Calculations on ZnGa2Se4 (space group Fd-3m) with evGW0@r2SCAN yield a theoretical smallest direct gap of 1.698 eV. In experiments on ZnGa2Se4 (defective stannite, I-42m), the band gap is 2.32 eV (single crystal, 298 K, optical absorption).

With N12-SX, we obtain for InGeTe3 (space group P-31m) a theoretical smallest direct gap of 1.268 eV.

With MS1, we obtain for C4H8N10O8 (space group P-1) (+3% biaxial strain in the (001) plane) a theoretical smallest direct gap of 2.927 eV.

With PBE0, we obtain for ordered Zn0.75Mg0.25S (space group Cmmm) a theoretical smallest direct gap of 1.531 eV and a median ħω of optical transitions of 7.210 eV. In experiments on Zn0.75Mg0.25S (alloy, P63mc), the band gap is 3.95 eV (film, 300 K, optical transmission).

With M06-2X, we obtain for Rb2InBiCl6 (space group Fm-3m) a theoretical smallest direct gap of 3.786 eV and a median ħω of optical transitions of 8.307 eV.

With DD-RSH-CAM, we obtain for LiNbO3-type ZnGeO3 (-2.4% isotropic strain within the (11-20) plane) a theoretical smallest direct gap of 5.346 eV and a median ħω of optical transitions of 13.90 eV.

Calculations on wurtzite CdSe (+4.5% shear, axes [0001] and [11-20]) with r2SCAN yield a theoretical smallest direct gap of 1.039 eV. Experiment gives unstrained CdSe (P63mc) a band gap of 1.7 eV (300 K).

Calculations on CsBe4As3 (space group P4/mmm) with RS-DDH yield a theoretical smallest direct gap of 1.367 eV.

With HSE06+D3(BJ), we obtain for alpha-N (space group Pa-3) (-1.2% uniaxial strain along [110]) a theoretical smallest direct gap of 9.437 eV. Experiment gives N2 (Pa-3) an optical gap of 8.5 eV (film, 6 K, VUV absorption).

Calculations on Ac2HfN2S2 (space group I4/mmm) with HSE06 yield a theoretical smallest direct gap of 2.047 eV and a directionally averaged hole effective mass (harmonic mean) of 0.376 m_0.

With PBEsol, we obtain for 4H-ZnS (uniaxial [1-100] strain of -1%) a theoretical smallest direct gap of 2.101 eV. Experimentally, unstrained ZnS (4H, P63mc) has a band gap of 3.85 eV.

With WC, we obtain for NaSbTe2 (space group R3m) a theoretical smallest direct gap of 1.030 eV. As measured, NaSbTe2 (alloy, Fm-3m) has a band gap of 0.47 eV.

Calculations on Al6AsP5 (space group Cm) (uniaxial [001] strain of +1%) with HSE06@PBE yield a theoretical smallest direct gap of 2.466 eV.

With HSE06@PBE, we obtain for ordered Ta0.5Nb0.5N (space group Imm2) (-3% isotropic strain within the (001) plane) (remark: doubtful: the step to a band edge, which was taken from another method's bands, may not hold here) a theoretical smallest direct gap of 1.549 eV.

Calculations on SnF4 (space group C2/c) (P = 2 GPa) with rVV10 yield a theoretical smallest direct gap of 2.809 eV.

With rVV10, we obtain for CS2 (space group Pbcn) a theoretical smallest direct gap of 2.639 eV.

Calculations on Ba3Mg2Cu2Sb4 (space group P-3m1) with PBE0 yield a theoretical smallest direct gap of 1.895 eV.

Calculations on ordered Ba0.5Sr0.5Nb2O6 (space group P2/m) (biaxially strained by +2.4% in the (100) plane, cell otherwise fixed) with HSE06 yield a theoretical smallest direct gap of 4.443 eV. In the lab, unstrained Ba0.5Sr0.5Nb2O6 (alloy, P4bm) shows a smallest direct gap of 4.4 eV (photoelectrolysis quantum efficiency).

With HSE06+D3(BJ), we obtain for C2H8N4O3 (space group P21/c) a theoretical smallest direct gap of 7.089 eV.

With PBEsol, we obtain for alpha-cristobalite GeO2 (space group P41212) (+0.8% isotropic strain within the (100) plane) a theoretical smallest direct gap of 3.382 eV. Experiment gives unstrained GeO2 (rutile, P42/mnm) a band gap of 4.6 eV.

With SOGGA, we obtain for SrPtP6 (space group C2/m) (remark: doubtful: the gap is so narrow that the bands may be crossed or inverted) a theoretical smallest direct gap of 0.634 eV.

With BEEF-vdW, we obtain for C6Cl4S6Fe2 (space group C2/m) (P = 2 GPa) a theoretical smallest direct gap of 1.800 eV.

Calculations on stannite Cu2ZnSiTe4 (+3% isotropic strain within the (110) plane) with GW (G0W0 from r2SCAN) yield a theoretical smallest direct gap of 0.728 eV. When unstrained Cu2ZnSiTe4 (stannite, I-42m) is measured, the band gap is 1.47 eV (300 K, direct).

Calculations on ordered PbS0.2Se0.8 (space group C2/m) with HSE06 yield a theoretical smallest direct gap of 0.812 eV.